Within MACE-MPA-0 (machine-learned potential), HfTa2C2Si [P-3m1] is found to have an E_f of -0.62 eV/atom.
Within WC, a freestanding sheet of HfSnSe4 is found to have a vacuum work function of 6.00 eV.
Within HSE06@PBE, trigonal InGa2AlSe4 [P3m1, no. 156] (ε_biax = -2% in the (0001) plane) is found to have a calculated E_gap of 1.64 eV.
Within DFT-LDA, rhombohedral V5CN4 [R-3m, no. 166] is found to have a density of states N(E) averaged over approximately E_F ± 0.2 eV of 0.749 states/eV per atom.
tetragonal ordered Zr0.5Ti0.5N [P4/mmm, no. 123] (ε_biax = +0.5% in the (110) plane) was studied in DFT (PBEsol), where its density of states N(E) averaged over approximately E_F ± 0.2 eV equals 0.409 states/eV per atom, its average Fermi velocity equals 7.426 10⁵ m/s, its elastic strain energy equals 1.032 meV per atom and its average in-plane stress (σ_xx + σ_yy)/2 (tensile > 0) equals 3.276 GPa.
Within PW91, BaH2 [Pnma] is found to have a cell volume per atom of 18.6 A^3/atom. In the lab, BaH2 (Pnma) shows a volume of 18.54 Å³/atom (diffraction).
Within DFT (PBE), orthorhombic DyMnSi [Pnma, no. 62] is found to have a cell volume per atom of 18.4 A^3/atom.
hcp Li (uniaxially strained by -2% along [11-20]) was studied in MEAM (force field), where its cell volume per atom equals 21.1 A^3/atom. Experiment gives unstrained Li (P63/mmc) a volume of 21.34 Å³/atom (78 K, diffraction).
A freestanding sheet of CoCrS2Br2 was studied in AM05, where its vacuum work function equals 5.35 eV.
Within r2SCAN meta-GGA, tetragonal BaPbHf2O6 [P4/mmm, no. 123] (+3.6% [100]/[001] shear strain) is found to have a calculated E_g (direct) of 3.970 eV.
HfZrN2 [P-6m2] (-3% biaxial strain in the (0001) plane) was studied in DFT (PBEsol), where its density of states N(E) averaged over approximately E_F ± 0.2 eV equals 0.285 states/eV per atom, its elastic strain energy equals 41.91 meV per atom and its average in-plane stress (σ_xx + σ_yy)/2 (tensile > 0) equals -19.67 GPa.
Within r2SCAN meta-GGA, klockmannite CuSe [P63/mmc] (+3% biaxial strain in the (0001) plane) is found to have a cell volume per atom of 21.0 A^3/atom. In experiments on unstrained CuSe (P63/mmc), the volume is 19.31 Å³/atom (diffraction).
orthorhombic K2NaGaAs2 [Ibam, no. 72] was studied in HSE06@PBE, where its calculated E_g (direct) equals 1.410 eV.
Within r2SCAN meta-GGA, MnPdPt2O6 [Cmmm] is found to have a calculated k-mesh bandgap (can be wider than the actual bandgap, values under 0.1 eV given as 0) of 0.59 eV.
Within DFT-LDA, Ti5Al2C3 MAX phase is found to have a density of states N(E) averaged over approximately E_F ± 0.2 eV of 0.306 states/eV per atom.
orthorhombic Cs2TeSe2 [Cmc21, no. 36] (uniaxially strained by +0.8% along [010]) was studied in DFT (PBE), where its harmonic mean of the directional hole effective masses equals 1.578 m_0, its elastic strain energy equals 0.105 meV per atom and its axial stress under uniaxial loading (tensile positive) equals 0.151 GPa.